DFT results

compound, symmetry, case, method, remark, highest optical phonon frequency at Γ [cm-1], expt.
CdZn₂In₂O₆, "R3m, rhombohedral", "under biaxial strain of +3% in the (112̄0) plane, other dimensions fixed", DFT (PBEsol), without LO-TO splitting, 622, -
Nb4Au3, P6/mmm, on the lattice of Nb4Cu3, MACE-MPA-0 (machine-learned potential), without LO-TO splitting, 386, -
delafossite copper indium oxide, "R3̄m, rhombohedral", "[0001], [11̄00] shear strain component = +1.2%", WC, without LO-TO splitting, 652, "unstrained CuInO2 (3-layer polytype, R-3m): highest zone-centre phonon 678 cm⁻¹ (powder, Raman)"
InAl₃P₂Sb₂, "P4̄m2, tetragonal", keeping the InGa₃P₂Sb₂ lattice, PET-OMat-S (machine-learned potential), without LO-TO splitting, 373, -
CaSnP₂, "I4̄2d, tetragonal", -, DFT (r2SCAN), without LO-TO splitting, 355, -
PbGaAlTe₄, "P4/nbm, tetragonal", -, DFT (PBEsol), without LO-TO splitting, 324, -
SnCl3Br, Pmn21, at 1.5 GPa, PET-OMat-S+D3(BJ) (machine-learned potential), without LO-TO splitting, 374, -
MgCd₂WO₆, "R3, rhombohedral", "[0001], [112̄0] shear strain component = +3%", DFT (r2SCAN), without LO-TO splitting, 819, -
rock-salt tin telluride, "Fm3̄m, cubic", -1.5% strain applied along the [001] axis, PET-MAD-S 1.6 (machine-learned potential), without LO-TO splitting, 36, "unstrained SnTe (rock salt, Fm-3m): zone-centre TO phonon 3.2 meV (4 K)"
CaNiCu₄, "P6̄m2, hexagonal", -, DFT (PBEsol), without LO-TO splitting, 284, -
SnInPSe, "P3m1, trigonal", -, rev-vdW-DF2, without LO-TO splitting, 289, -
trinickel silicide, "Pm3̄m, cubic", -1% strain applied along the [110] axis, hybrid DFT (HSE06), without LO-TO splitting, 341, -
Mg5ZnTe6, P-31m, +2% uniaxial strain along [0001], DFT (r2SCAN), without LO-TO splitting, 284, -
MgMnPt₄Au₂N₂, "I4/mmm, tetragonal", keeping the MgMnNi₄Au₂N₂ lattice, DFT (PBEsol), without LO-TO splitting, 945, -
TaCo₂, "Cmmm, orthorhombic", -, DFT (PBEsol), without LO-TO splitting, 285, -
L1₁-ordered PtCu, -, "under biaxial strain of +4.5% in the (112̄0) plane, other dimensions fixed", hybrid DFT (HSE06), without LO-TO splitting, 164, -
CGe₂Si₅, "I4̄2m, tetragonal", "[110], [001] shear strain component = +1.5%", PET-OMat-S+D3(BJ) (machine-learned potential), without LO-TO splitting, 674, -
ReAlPb, "I4mm, tetragonal", -, WC, without LO-TO splitting, 317, -
Y₃Lu₅O₄, "C2, monoclinic", -, DFT (PBEsol), without LO-TO splitting, 390, -
K2HgPbO4, P2/m, -, HISS+SOC, without LO-TO splitting, 520, -
CsTlCaBrI₃, "Imm2, orthorhombic", -, DFT-LDA, without LO-TO splitting, 264, -
Ba₂Ag₅LaSe₅S, "Cm, monoclinic", -, DFT (r2SCAN), without LO-TO splitting, 226, -
α-NaFeO2-type SrHfN2, R-3m, -, DFT (r2SCAN), without LO-TO splitting, 615, -
MgHfIrZn, "F4̄3m, cubic", keeping the MgTiIrZn lattice, hybrid DFT (HSE06), without LO-TO splitting, 327, -